Calculated properties

A-type Tb2O3, +1% biaxial strain parallel to (0001) | DFT (PBEsol) | volume: 13.5 Å³/atom [measured: unstrained Tb2O3 (C2/m): volume 14.19 Å³/atom (diffraction)]
Sr2PtCu (space group P63/mmc, no. 194), +1.5% biaxial strain parallel to (0001) | DFT (PBEsol) | theoretical Eg: 0.00 eV